Simulation summary

1. K<sub>2</sub>NiGaAs<sub>2</sub> (space group Cmce): GGA-PBE magnetic moment 0.00 μB per atom
2. SnGe<sub>3</sub>O<sub>8</sub> (space group C2/m): GW (G0W0 from PBE) theoretical E<sub>g</sub> 3.51 eV
3. RuRh (space group P2/m): GGA-PBE mean atomic volume 13.9 Å^3/atom
4. zinc-blende CdTe (space group F-43m): PET-OMAD-S+D3(BJ) (machine-learned potential) mean atomic volume 33.0 Å^3/atom [experiment: volume = 34.01 Å³/atom (diffraction)]
5. MoWO<sub>6</sub> (space group Amm2), biaxial ε<sub>∥</sub> = +0.8%, (001) plane: HSE06@PBE theoretical E<sub>g</sub> 2.89 eV
6. TiWO<sub>5</sub> (space group I4mm): r²SCAN theoretical E<sub>g</sub> 1.08 eV
7. Si<sub>6</sub>GeSn<sub>5</sub> (space group P3m1), biaxial ε<sub>∥</sub> = -1%, (0001) plane: HSE (remark: doubtful: the step to a band edge, which was taken from another method's bands, may not hold here) theoretical E<sub>g</sub> 0.00 eV
8. manganous chloride (space group C2/m), biaxial ε<sub>∥</sub> = -3%, (001) plane: r²SCAN (remark: doubtful) harmonic mean of the directional hole effective masses 1.770 m0
9. Ba<sub>3</sub>Al<sub>2</sub>TiO<sub>8</sub> (space group Cm): GGA-PBEsol mean atomic volume 14.6 Å^3/atom
10. PbSi<sub>4</sub>C<sub>5</sub> (space group R3m): PET-MAD-S 1.6 (machine-learned potential) mean atomic volume 11.9 Å^3/atom
11. cubic antiperovskite Ca<sub>3</sub>GeO: DFT-LDA mean atomic volume 20.0 Å^3/atom [experiment: volume = 21.14 Å³/atom (diffraction)]
12. HgZn3Te4 (space group P3m1), -1.5% biaxial strain in the (11-20) plane: PET-MAD-S 1.6 (machine-learned potential) mean atomic volume 29.7 Å^3/atom
13. Ga<sub>4</sub>AsPSb<sub>2</sub> (space group P-4m2), shear strain of +1.12% between the [110] and [001] directions: GGA-PBE energy relative to the unstrained structure 0.420 meV atom⁻¹, shear component of the stress tensor 0.461 GPa
14. WMo<sub>2</sub> (space group Fmmm), biaxial ε<sub>∥</sub> = -1.5%, (001) plane: GGA-PBE theoretical E<sub>g</sub> 0.00 eV
15. Pb4SSe2Te (space group R3m): LAK (remark: doubtful) harmonic mean of the directional hole effective masses 0.170 m0
16. cubic barium dichloride: GGA-PBEsol (remark: without LO-TO splitting) ω<sub>max</sub>(Γ) 164 cm⁻¹
17. CdHgSeTe (space group Pmm2), biaxial ε<sub>∥</sub> = -1%, (001) plane: r²SCAN+rVV10 (remark: doubtful: so small a gap may close between the k-points) theoretical E<sub>g</sub> 0.05 eV
18. GeSiO4 (space group P2/c), -1% biaxial strain in the (001) plane: r²SCAN harmonic mean of the directional hole effective masses 1.087 m0
19. P2Se5 (space group Fdd2), -2.4% biaxial strain in the (100) plane: GGA-PBEsol unit-cell parameter a 10.21 Å, lattice parameter b 21.92 Å, cell parameter along the c axis 6.718 Å, crystal density 4.038 g/cm³, mean nearest-neighbor separation 2.177 Å, smallest first-neighbour distance of selenium 2.093 Å
20. Li<sub>6</sub>NBr<sub>3</sub> (space group I4/m), uniaxially strained by -4.5% along [100]: GGA-PBE mean atomic volume 17.6 Å^3/atom [experiment: unstrained Li6NBr3 (Fm-3m): volume = 17.59 Å³/atom (diffraction)]
21. Ga2AlPAs2 (space group Pm), +1% biaxial strain in the (001) plane: PBE+D3(BJ) theoretical lowest direct bandgap 1.078 eV
22. TiCoAl<sub>2</sub> (space group Fm-3m), at p = 4.5 GPa: GGA-PBEsol unit-cell parameter a 5.946 Å, crystal density 5.080 g/cm³, mean nearest-neighbor separation 2.575 Å, average nearest-neighbor distance at the 8-coordinate Co site 2.575 Å
23. BaCaNb<sub>2</sub>O<sub>6</sub> (space group P4/mmm), ε<sub>biax</sub> = -4.5% in the (001) plane, all other strains zero: r²SCAN+rVV10 (remark: doubtful) DOS within ~0.2 eV of E<sub>F</sub> 0.226 states/eV per atom
24. Ga<sub>7</sub>AlP<sub>3</sub>As<sub>5</sub> (space group Cm): GFN1-xTB (tight binding) polycrystalline shear modulus in the Voigt-Reuss-Hill approximation 32.26 GPa, polycrystalline Young's modulus (Hill) 82.35 GPa
25. Fe<sub>2</sub>CoNi<sub>3</sub>B<sub>6</sub> (space group Amm2): SevenNet-l3i5 (machine-learned potential) (remark: without LO-TO splitting) ω<sub>max</sub>(Γ) 673 cm⁻¹
26. permingeatite (Cu<sub>3</sub>SbSe<sub>4</sub>), shear strain of +4.5% between the [110] and [001] directions: GGA-PBE DOS within ~0.2 eV of E<sub>F</sub> 0.385 states/eV per atom, energy relative to the unstrained structure 4.211 meV atom⁻¹, shear component of the stress tensor 1.248 GPa
27. SrLa<sub>2</sub>SnO<sub>6</sub> (space group P2<sub>1</sub>/c), at p = 6 GPa: GGA-PBEsol mean atomic volume 14.6 Å^3/atom
28. zirconium titanate (space group P-4m2): PBE0 theoretical E<sub>g</sub> 4.72 eV [experiment: ZrTiO4 (alloy, Pbcn): band gap = 3.65 eV (diffuse reflectance at room temperature)]
29. CoPt<sub>3</sub>Ni<sub>4</sub>Si<sub>8</sub> (space group Cm), uniaxially strained by -1.5% along [001]: GGA-PBEsol DOS within ~0.4 eV of E<sub>F</sub> 0.275 states/eV per atom, energy relative to the unstrained structure 1.738 meV atom⁻¹, σ (uniaxial, tension positive) -2.750 GPa
30. ScGe<sub>2</sub>SbSe<sub>5</sub> (space group P3m1): rev-vdW-DF2 mean atomic volume 24.1 Å^3/atom
31. Fe<sub>3</sub>AsO<sub>7</sub> (space group R3m), ferromagnetic (0001) planes stacked antiferromagnetically: GGA-PBE largest local magnetic moment (spin contribution) 3.757 μB
32. Ag3VO4 (space group C2/c), -1.5% biaxial strain in the (001) plane: r²SCAN unit-cell parameter a 9.921 Å, lattice parameter b 4.913 Å, cell parameter along the c axis 10.36 Å, crystal density 6.380 g/cm³, mean nearest-neighbor separation 1.910 Å, smallest first-neighbour distance of oxygen 1.730 Å [experiment: Ag3VO4 (C2/c): a = 10.176, b = 4.978, c = 10.214 Å (single crystal, 100 K, single-crystal X-ray diffraction, on the paper's own axes)]